Calculated properties

wurtzite zinc telluride, biaxial ε_∥ = +1%, (0001) plane
functional: PBE
atomic volume: 30.0 Å³ per atom
expt.: unstrained ZnTe (P63mc): volume = 27.59 Å³/atom (diffraction)

Na2SiO3 (sodium metasilicate) (space group Cmc21), biaxial ε_∥ = -2.4%, (010) plane
functional: PET-MAD-S 1.6 (machine-learned potential)
atomic volume: 12.4 Å³ per atom
expt.: unstrained Na2SiO3 (Cmc21): volume = 12.58 Å³/atom (diffraction)

CoCO3 (cobalt carbonate) (space group R-3c), spin-polarized, FM
functional: LDA
atomic volume: 8.5 Å³ per atom
expt.: CoCO3 (R-3c): volume = 9.39 Å³/atom (diffraction)

SnSi4C5 (space group R3m), 12 GPa
functional: PET-MAD-S 1.6 (machine-learned potential)
atomic volume: 10.9 Å³ per atom

Ru5Cu2Al7 (space group P4/mmm)
functional: r²SCAN
atomic volume: 13.2 Å³ per atom

In2GaSeS3 (space group P3m1)
functional: r2SCAN+D3(BJ)
atomic volume: 24.7 Å³ per atom

YSc2In3N6 (space group C2/m)
functional: PET-OMAD-S (machine-learned potential)
atomic volume: 12.4 Å³ per atom

MgAu2Al (space group P63/mmc), -2% axial strain in the [0001] direction
functional: MACE-MPA-0 (machine-learned potential)
atomic volume: 18.1 Å³ per atom

LaPb2TaO6 (space group Pmm2)
functional: PET-OMat-S (machine-learned potential)
atomic volume: 18.1 Å³ per atom

LiCdMnF6 (space group C2/c)
functional: PBE+U
atomic volume: 12.8 Å³ per atom

Ge3Cl8 (space group P21/c), +0.8% axial strain in the [010] direction
functional: rev-vdW-DF2
atomic volume: 24.4 Å³ per atom

ScSbSTe2 (space group R3m)
functional: LDA
atomic volume: 26.1 Å³ per atom